Computed values

With HSE06@PBE, we obtain for 2H-tungsten(IV) telluride [P6_3/mmc] a theoretical band gap of 1.17 eV. Experiment gives WTe2 (1T' monolayer, Pmn21) a band gap of 0.06 eV (monolayer, film, doped, ARPES).
Calculations on BaClBr(100) surface [P4/nmm] (12.3 Å thin film) with PBE0@PBE yield a theoretical band gap of 6.72 eV.